DFT results

formula, symmetry, system, method, remark, magnetization M [Bohr magnetons per atom], observed
iron(II) titanate, Pnma, at the lattice parameters of CdTiO₃, MVS, -, 0.80, -
SrLa₂FeO₅, I4/mcm, -, r²SCAN, -, 0.44, -
Co2Ir3Al4, Pmmm, spins up-up-down, GGA-PBEsol, -, 0.14, -
Pt₄Ni₂Pd₃, Immm, -, GGA-PBEsol, -, 0.36, -
Tl₂CuMnCl₆, C2/m, parallel magnetic moments, HSE06, -, 0.40, -
Rh₃Ni, P6₃/mmc, at a pressure of 8 GPa, PBEsol+SOC, -, 0.56, -
MnCo2Ge, Fm-3m, "+2% biaxial strain in the (111) plane, other dimensions held", r²SCAN, -, 1.26, "unstrained MnCo2Ge (Fm-3m): saturation moment per atom 1.27 μB (low temperature compared to Tc, SQUID magnetometry)"
CsCrS₂O₈, P-3, -, GGA-PBEsol, -, 0.25, "saturation moment per atom 0.25 μB (powder, 1.8 K, magnetisation against field)"
PrRuSi, P4/nmm, at the lattice parameters of PrNiSi, r²SCAN, 4f moments left out, 0.00, -
wolframite-type nickel tungstate, -, -, r²SCAN, not the ground state, 0.33, -
Y₂CoPt, P4/mmm, at the lattice parameters of Y₂CoNi, r²SCAN, -, 0.18, -
Zr4Fe7Ge6, Im-3m, -, GGA-PBEsol, doubtful, 0.28, -
V₂MoO₆, P-31m, -, revTPSS, -, 0.44, -
Ti₃NbRu₃Co, Amm2, -, BEEF-vdW, -, 0.19, -
Cr₂MoAu₁₂, I4/m, -, r²SCAN, -, 0.68, -
CoCuO₄, I4₁md, -, AM05, -, 0.31, -
TiVSn₂S₈, P-3m1, (0001)-plane biaxial strain: -3.6%, LDA, -, 0.08, -
LiMnS2, C2/m, at 6 GPa, GGA-PBEsol, -, 0.00, -
CsRbCdNiF₆, F-43m, moments aligned ferromagnetically, MS0, -, 0.20, -
Ru₇Ir, P4/mmm, -, GGA-PBEsol, -, 0.48, -
LaFe₂BiO₆, R-3, -, r²SCAN, not the ground state, 1.00, -
cobalt(II) oxide, F-43m, ++−− spin pattern, r²SCAN, -, 0.00, -
NdPd₂Sn₂, I4/mmm, "-3% strain along the [100] axis, no transverse cell relaxation", HSE06, -, 0.62, -
TaRhCoZn, F-43m, -, MN12-SX, -, 0.25, -
BaNi₂HfO₆, R-3c, -, PBE+U, -, 0.20, -
Ta₄V₂MnFe, P4/mmm, -, r²SCAN, -, 0.03, -
L10 NiPd, P4/mmm, -, r²SCAN, -, 0.59, -
NaAu₃VTe₄, P-43m, -, r²SCAN, -, 0.11, -
ScIrCoGe, F-43m, at the lattice parameters of ScIrCoSn, WC, -, 0.26, -
LaY₂Co₄Pb₂, C2/m, at the lattice parameters of LaY₂Co₄Ga₂, GGA-PBEsol, -, 0.07, -
Ba3Fe3Si2TaO14, P321, spins parallel, PBEsol+U, -, 0.65, -
NaAc2FeSe6, Fm-3m, -, MS1, -, 0.29, -